Formula & Symmetry & System & Method & Remark & Result & expt. \\
\hline
Au$_{3}$Cu$_{7}$ & C2/m & - & PET-OMAD-S (machine-learned potential) & without LO-TO splitting & highest optical phonon frequency at Γ 216 cm-1 & - \\
B-Ta$_{2}$O$_{5}$ & - & +1.5% biaxial strain in the (001) plane & GW (G0W0 from r2SCAN) & - & calculated direct band gap 4.714 eV & unstrained Ta2O5 (Amm2): band gap 4.0 eV (powder, diffuse reflectance) \\
SiN2 & Pa-3 & -2.4% uniaxial strain along [001] & DFT (PBEsol) & doubtful & reciprocal of the direction-averaged inverse hole effective mass 0.714 m_0 & - \\
V$_{3}$Ge & Pm$\bar{3}$n & on the lattice of V3Sn & DFT (PBEsol) & - & lowest q = 0 optical phonon frequency ν$_{opt}$ (minus sign if imaginary) 107.6 cm-1 & - \\